First-principles data

compound & symmetry & case & functional & remark & result & measured \\
\hline
trigonal Cd$_5$HgS$_3$Se$_3$ & P3m1, no. 156 & - & DFT-HSE06 & - & theoretical widest DOS gap near the Fermi level E$_F$ 1.043 eV; theoretical highest occupied to lowest unoccupied eigenvalue gap 1.043 eV & - \\
chalcopyrite zinc germanium diphosphide & - & substitutional gold on the germanium site, substituted fraction x = 1/8 & rev-vdW-DF2 & - & theoretical widest DOS gap near the Fermi level E$_F$ 0.555 eV; theoretical highest occupied to lowest unoccupied eigenvalue gap 0.000 eV & undoped ZnGeP2 (I-42d): band gap = 2.2 eV \\
Ag2ZnSiO4 & Pc & Cl substituting for O (site 1 of 4), 1 in 16 & DFT-HSE06 & - & theoretical widest DOS gap near the Fermi level E$_F$ 1.971 eV; theoretical highest occupied to lowest unoccupied eigenvalue gap 0.000 eV & - \\
trigonal RbAg$_3$Te$_2$ & P$\bar{3}$m1, no. 164 & neutral hydrogen interstitial, 36-site supercell & DFT-HSE06 & - & theoretical widest DOS gap near the Fermi level E$_F$ 1.226 eV; theoretical highest occupied to lowest unoccupied eigenvalue gap 0.932 eV; total spin moment m$_s$ of the cell 1 Bohr magnetons; largest on-site spin moment 0.219 Bohr magnetons & - \\
LN-type zinc metatitanate & - & substitutional germanium on the zinc site, substituted fraction x = 1/8 & DFT-PBEsol & doubtful & theoretical widest DOS gap near the Fermi level E$_F$ 1.383 eV & undoped ZnTiO3 (R-3): band gap = 3.06 eV \\
oxide argyrodite Li$_6$PO$_5$Br & - & neutral phosphorus vacancy, 52-site supercell & DFT-HSE06 & - & theoretical widest DOS gap near the Fermi level E$_F$ 3.458 eV; theoretical highest occupied to lowest unoccupied eigenvalue gap 1.200 eV; total spin moment m$_s$ of the cell 5 Bohr magnetons; largest on-site spin moment 1.050 Bohr magnetons & - \\
Pb2Cd2S3Te & P1 & neutral Cd-on-Pb antisite (next to 5 S and 1 Te), 32-atom cell & DFT-PBEsol & - & theoretical widest DOS gap near the Fermi level E$_F$ 0.539 eV; theoretical highest occupied to lowest unoccupied eigenvalue gap 0.539 eV & - \\
monoclinic Sn$_4$Ge$_2$S$_3$Te$_3$ & Pm, no. 6 & neutral interstitial sulfur, 24-site supercell & HISS & - & theoretical widest DOS gap near the Fermi level E$_F$ 0.805 eV; theoretical highest occupied to lowest unoccupied eigenvalue gap 0.805 eV & - \\
rhombohedral InGa$_2$Al$_3$As$_6$ & R3, no. 146 & substitutional selenium on the arsenic site (site 2 of 4), substituted fraction x = 1/24 & DFT (LDA) & - & theoretical widest DOS gap near the Fermi level E$_F$ 0.764 eV; theoretical highest occupied to lowest unoccupied eigenvalue gap 0.000 eV & - \\
spinel nickel orthogermanate & - & substitutional iron on the germanium site, substituted fraction x = 1/4 & DFT-r2SCAN & - & theoretical widest DOS gap near the Fermi level E$_F$ 1.071 eV; theoretical highest occupied to lowest unoccupied eigenvalue gap 0.000 eV & - \\
Rb2Mn3O4 & P-1 & Fe substituting for Mn (site 2 of 2), 1 in 12 & HSEsol & not the ground state & theoretical widest DOS gap near the Fermi level E$_F$ 1.356 eV; theoretical highest occupied to lowest unoccupied eigenvalue gap 1.356 eV; total spin moment m$_s$ of the cell 59 Bohr magnetons; largest on-site spin moment 4.224 Bohr magnetons & - \\
α-AlF3 & R-3c & Cl substituting for F, 1 in 24 & DD-RSH-CAM & - & theoretical widest DOS gap near the Fermi level E$_F$ 11.79 eV; theoretical highest occupied to lowest unoccupied eigenvalue gap 11.79 eV & undoped AlF3 (R-3c): band gap = 11.0 eV (approximate value) \\
tetragonal La$_3$Si$_2$N$_3$O$_4$ & I$\bar{4}$m2, no. 119 & neutral copper interstitial, 60-site supercell & r²SCAN+SOC & - & theoretical widest DOS gap near the Fermi level E$_F$ 1.519 eV; theoretical highest occupied to lowest unoccupied eigenvalue gap 0.000 eV & - \\
trigonal ordered Mg$_{0.25}$Zn$_{0.75}$Se$_{0.75}$Te$_{0.25}$ & P3m1, no. 156 & substitutional bismuth on the tellurium site, substituted fraction x = 1/4 & DFT-HSE06 & doubtful & theoretical widest DOS gap near the Fermi level E$_F$ 0.561 eV; total spin moment m$_s$ of the cell 0.000 Bohr magnetons; largest on-site spin moment 0.000 Bohr magnetons & - \\
tetragonal ordered In$_{0.5}$Al$_{0.5}$P$_{0.5}$As$_{0.5}$ & P$\bar{4}$m2, no. 115 & - & DFT-HSE06 & - & theoretical widest DOS gap near the Fermi level E$_F$ 1.959 eV; theoretical highest occupied to lowest unoccupied eigenvalue gap 1.959 eV & - \\
spinel ZnGa2O4 & Fd-3m & - & vdW-DF3-opt2 & - & theoretical widest DOS gap near the Fermi level E$_F$ 2.521 eV; theoretical highest occupied to lowest unoccupied eigenvalue gap 2.521 eV & - \\
orthorhombic SrYCuS$_3$ & Cmcm, no. 63 & - & DFT-HSE06 & - & theoretical widest DOS gap near the Fermi level E$_F$ 2.258 eV; theoretical highest occupied to lowest unoccupied eigenvalue gap 2.258 eV & - \\
rhombohedral GaAl$_6$P$_6$As & R3m, no. 160 & neutral antisite gallium on the aluminum sublattice (site 5 of 6), 42-site supercell & DFT-HSE06 & - & theoretical widest DOS gap near the Fermi level E$_F$ 2.038 eV; theoretical highest occupied to lowest unoccupied eigenvalue gap 2.038 eV & - \\
IrBiS & P213 & Pb substituting for Bi, 1 in 16 & DFT-r2SCAN & - & theoretical widest DOS gap near the Fermi level E$_F$ 0.837 eV; theoretical highest occupied to lowest unoccupied eigenvalue gap 0.000 eV & - \\
CaPb4S5 & I4/m & Sb substituting for Pb, 1 in 12 & r²SCAN+SOC & - & theoretical widest DOS gap near the Fermi level E$_F$ 0.845 eV; theoretical highest occupied to lowest unoccupied eigenvalue gap 0.000 eV & - \\
CuAlCl4 & I-4 & Ge substituting for Al, 1 in 5 & DFT-HSE06 & - & theoretical widest DOS gap near the Fermi level E$_F$ 2.543 eV; theoretical highest occupied to lowest unoccupied eigenvalue gap 1.128 eV; total spin moment m$_s$ of the cell 1 Bohr magnetons; largest on-site spin moment 0.218 Bohr magnetons & undoped CuAlCl4 (P-42c): optical gap = 4.39 eV (powder, diffuse reflectance) \\
monoclinic Ga$_7$P$_6$As & Cm, no. 8 & substitutional tellurium on the phosphorus site (site 4 of 6), substituted fraction x = 1/12 & DFT-HSE06 & - & theoretical widest DOS gap near the Fermi level E$_F$ 1.895 eV; theoretical highest occupied to lowest unoccupied eigenvalue gap 0.000 eV & - \\
triclinic Pb$_5$CdSe$_3$Te$_3$ & P1, no. 1 & substitutional antimony on the tellurium site (next to 1 Cd and 5 Pb), substituted fraction x = 1/6 & DFT-HSE06 & - & theoretical widest DOS gap near the Fermi level E$_F$ 0.812 eV; theoretical highest occupied to lowest unoccupied eigenvalue gap 0.000 eV & - \\
MoSn2O6 & P42/mnm & - & HSE12s & doubtful & theoretical widest DOS gap near the Fermi level E$_F$ 2.030 eV & - \\
rhombohedral KSrBr$_3$ & R$\bar{3}$, no. 148 & neutral bromine vacancy, 30-site supercell & r²SCAN+rVV10 & - & theoretical widest DOS gap near the Fermi level E$_F$ 3.764 eV; theoretical highest occupied to lowest unoccupied eigenvalue gap 0.536 eV & - \\
α-B & R-3m & Cr substituting for B (7-fold site), 1 in 48 & TASK & - & theoretical widest DOS gap near the Fermi level E$_F$ 1.332 eV; theoretical highest occupied to lowest unoccupied eigenvalue gap 1.332 eV & undoped B (phase not stated): band gap = 1.55 eV (298 K) \\
orthorhombic BeSiN2 & Pna21 & As substituting for Si, 1 in 8 & HISS & doubtful: the cell isn't fully relaxed & theoretical widest DOS gap near the Fermi level E$_F$ 3.613 eV; theoretical highest occupied to lowest unoccupied eigenvalue gap 2.109 eV; total spin moment m$_s$ of the cell 1 Bohr magnetons; largest on-site spin moment 0.221 Bohr magnetons & - \\
tetragonal HfSn$_2$SiO$_8$ & I$\bar{4}$m2, no. 119 & neutral hafnium vacancy, 48-site supercell & HSE12 & - & theoretical widest DOS gap near the Fermi level E$_F$ 2.223 eV; theoretical highest occupied to lowest unoccupied eigenvalue gap 0.000 eV; total spin moment m$_s$ of the cell 4 Bohr magnetons; largest on-site spin moment 0.473 Bohr magnetons & - \\
cubic CsBaIrH$_6$ & F$\bar{4}$3m, no. 216 & - & DFT-HSE06 & - & theoretical widest DOS gap near the Fermi level E$_F$ 4.152 eV; theoretical highest occupied to lowest unoccupied eigenvalue gap 4.152 eV & - \\
hexagonal La$_4$NS$_3$Cl$_3$ & P6$_3$mc, no. 186 & substitutional phosphorus on the nitrogen site, substituted fraction x = 1/4 & DFT-PBEsol & - & theoretical widest DOS gap near the Fermi level E$_F$ 2.199 eV; theoretical highest occupied to lowest unoccupied eigenvalue gap 2.199 eV & - \\
Ba2Bi2Se5 & P-3m1 & neutral Bi-on-Se antisite (next to 6 Ba), 36-atom cell & TASK & - & theoretical widest DOS gap near the Fermi level E$_F$ 0.922 eV; theoretical highest occupied to lowest unoccupied eigenvalue gap 0.000 eV & - \\
tetragonal BeCu$_2$Cl$_4$ & I$\bar{4}$2m, no. 121 & - & DFT-HSE06 & - & theoretical widest DOS gap near the Fermi level E$_F$ 4.042 eV; theoretical highest occupied to lowest unoccupied eigenvalue gap 4.042 eV & - \\